DFT results

tetragonal Ga3Pt4MgSr2 (space group P-4m2) by r²SCAN → reflectivity at 450 nm 51 %, reflectivity at 550 nm 60 %, reflectivity at 633 nm 63 %, reflectivity at 650 nm 65 %
L12 GaPu3 by r²SCAN → ΔHf -0.42 eV per atom [observed: formation enthalpy -0.4098 eV/atom (solution calorimetry)]
monoclinic Zr3C2O (space group C2/m) by r²SCAN → principal EFG component Vzz at the O site -0.55 ×10²¹ V/m², O-site field-gradient asymmetry parameter 0.33, absolute value of the nuclear quadrupole coupling constant of oxygen 0.343 MHz, highest nuclear quadrupole resonance frequency of oxygen 0.101 MHz
monoclinic Ag5Cu2La5 (space group C2/m) by r²SCAN → ρλ figure of merit along the worst transport axis 31.1 ×10⁻¹⁶ Ω m²
LaAlS3 (space group P21/c) by r²SCAN → minimum Al–S interatomic distance 2.33 Å, minimum La–S interatomic distance 2.88 Å
AgInGa (space group Pmmm) by r²SCAN → ε2 at 0.5 eV excluding the intraband (Drude) term 50, ε2 at 0.75 eV excluding the intraband (Drude) term 65, ε2 at 1 eV excluding the intraband (Drude) term 57, ε2 at 1.25 eV excluding the intraband (Drude) term 43, ε2 at 1.5 eV excluding the intraband (Drude) term 30, ε2 at 2 eV excluding the intraband (Drude) term 28
rhombohedral SnHgF6 (space group R-3) by r²SCAN → effective mass of electrons 0.54 mₑ
tetragonal Au8Cu4La (space group I4/mmm) by r²SCAN → real relative permittivity (n² − k²) at 633 nm -11, ε2 at 633 nm 13